We ran r²SCAN on a two-dimensional (2D) nanosheet of InGaSSe (ε_biax = -0.5% in plane) and found that its hole effective mass (harmonic mean over directions) is 2.907 m0, its strain energy per atom is 0.552 meV atom⁻¹ and its mean normal membrane stress (tension positive) is -0.481 N/m.
We ran rev-vdW-DF2 on aluminum nitride (AlN) (under uniaxial strain of -1.5% in the [11-20] direction) and found that its strain energy per atom is 2.481 meV atom⁻¹ and its uniaxial stress (tension positive) is -5.095 GPa.
We ran AM05 on NbMo3 (space group P2/m) and found that its DOS near EF (about ±0.2 eV) is 0.489 states/eV per atom and its average Fermi velocity is 7.078 10⁵ m/s.
We ran rSCAN on Si7C4Ge3 (space group No. 160) (remark: doubtful: it includes the strain energy of another functional's geometry) and found that its E_f is 0.22 eV per atom.
When SnSi2CGe2 (space group Cm) is calculated with r²SCAN, the calculated VBM–CBM gap is 0.00 eV.
When LiAlO2 (P41212) is measured, the volume is 10.43 Å³/atom (345 K, diffraction). We ran rigid-ion Morse (force field) on lithium aluminate (LiAlO2) (space group No. 194) and found that its cell volume per atom is 9.9 Å3/atom.
When gallium aluminum nitride (Ga3AlN4) (space group No. 156) is calculated with WC, the effective mass of electrons is 0.21 m0.
Experimentally, CrNiAs (P-62m) has a volume of 13.09 Å³/atom (diffraction). When CrNiAs (space group P-62m) is calculated with LDA, the cell volume per atom is 11.9 Å3/atom.
We ran r²SCAN on gallium aluminum arsenide (Ga2AlAs3) (space group No. 156) and found that its calculated VBM–CBM gap is 1.25 eV.
We ran MACE-MPA-0 (machine-learned potential) on HfMoCN (space group No. 174) (P = 12 GPa) and found that its cell volume per atom is 11.4 Å3/atom.
When tantalum tungsten boride (TaW2B6) (space group No. 191) is calculated with PBEsol, the mass density is 12.83 g/cc, the average nearest-neighbor distance ⟨dNN⟩ is 1.969 Å, the a is 3.055 Å, the c lattice constant is 9.824 Å and the average of the 12 shortest interatomic distances from the W site is 2.406 Å.
We ran PET-OMat-S (machine-learned potential) on RuGa3 (space group P42/mnm) and found that its E_f is -0.36 eV per atom.
When yttrium scandium nitride (YSc4N5) (space group No. 166) is calculated with LDA (remark: doubtful: it includes the strain energy of another functional's geometry), the E_f is -2.32 eV per atom.
We ran PBE+D3(BJ) on zinc blende boron phosphide (under uniaxial strain of -1% in the [110] direction) and found that its strain energy per atom is 1.406 meV atom⁻¹ and its uniaxial stress (tension positive) is -3.875 GPa.
When InBPSb (space group R3m) (at 1.5 GPa) is calculated with PBE+D3(BJ), the calculated VBM–CBM gap is 0.46 eV.
When HfZr3Se8 (space group P-3m1) (+1.5% biaxial strain in the (0001) plane) is calculated with PBE+D3(BJ) (remark: doubtful: the gap is so narrow that the bands may be crossed or inverted), the calculated lowest direct bandgap is 0.248 eV.
We ran MACE-MPA-0+D3(BJ) (machine-learned potential) on CdHgZnTe3 (space group Cm) and found that its cell volume per atom is 32.8 Å3/atom.
When titanium orthosilicate (TiSiO4) (space group No. 216) is calculated with r²SCAN, the effective mass of electrons is 3.94 m0.
In experiments on SnSe (Pnma), the transverse speed of sound is 1250 m/s (ultrasonic pulse echo) and the Debye temperature is 142 K (300 K, from elastic constants, derived from sound speeds along b, ultrasonic pulse-echo). In experiments on SnSe (α, Pnma), the longitudinal speed of sound is 2717 m/s. When rock salt tin selenide is calculated with PBEsol, the polycrystalline longitudinal sound velocity is 4.000 km/s, the polycrystalline transverse sound velocity is 2.286 km/s and the Debye temperature derived from elastic moduli is 254.3 K.
We ran r²SCAN on monoclinic sodium hydroxide ((001) plane strained biaxially by +1%) and found that its strain energy per atom is 0.733 meV atom⁻¹ and its average in-plane stress (tensile positive) is 1.071 GPa.
We ran PBEsol on InAlO3 (space group P63/mmc) (on the lattice of InGaO3) and found that its lowest optical phonon frequency at Γ (imaginary shown as negative) is 87.63 cm⁻¹ and its one-third of the trace of the high-frequency dielectric tensor is 4.123.
When a two-dimensional (2D) nanosheet of Fe2PCl is calculated with PBEsol (remark: doubtful), the net magnetic moment μ is 1.07 Bohr magnetons per atom.
We ran PET-MAD-S 1.6+D3(BJ) (machine-learned potential) on Hf3S4Se2 (space group P3m1) (remark: without LO-TO splitting) and found that its highest phonon wavenumber at q = 0 (without LO–TO splitting) is 321 cm⁻¹.
We ran GFN1-xTB (tight binding) on SiGe (space group No. 156) (under uniaxial strain of -1.5% in the [1-100] direction) and found that its strain energy per atom is 1.765 meV atom⁻¹ and its uniaxial stress (tension positive) is -1.625 GPa.
We ran HSE06 on a sheet of In3GaSe3S (-0.75% biaxial strain in its plane) and found that its calculated lowest direct bandgap is 2.515 eV.
We ran PBE on Ge3Sb4 (space group P63/m) (remark: doubtful: it includes the strain energy of another functional's geometry) and found that its E_f is 0.26 eV per atom.
When platinum diantimonide (PtSb2) (space group No. 164) is calculated with optB86b-vdW, the DOS near EF (about ±0.4 eV) is 0.483 states/eV per atom.
When Si3V2CN4 (space group R-3m) is calculated with PBE (remark: doubtful: it includes the strain energy of another functional's geometry), the E_f is -0.31 eV per atom.
We ran PBEsol on gallium aluminum phosphide (Ga2Al3P5) (space group No. 119) and found that its calculated VBM–CBM gap is 1.51 eV.
When GeF2 (space group Fm-3m) is calculated with PBE+SOC, the calculated lowest direct bandgap is 4.119 eV.
When hafnium titanium vanadium nitride (HfTiVN3) (space group No. 107) ((001) plane strained biaxially by -1.2%) is calculated with rev-vdW-DF2, the DOS near EF (about ±0.2 eV) is 0.471 states/eV per atom.
When Ga3P2N (space group No. 36) (+2.4% [001] uniaxial strain, lateral dimensions fixed) is calculated with vdW-DF-cx, the effective mass of electrons is 0.11 m0.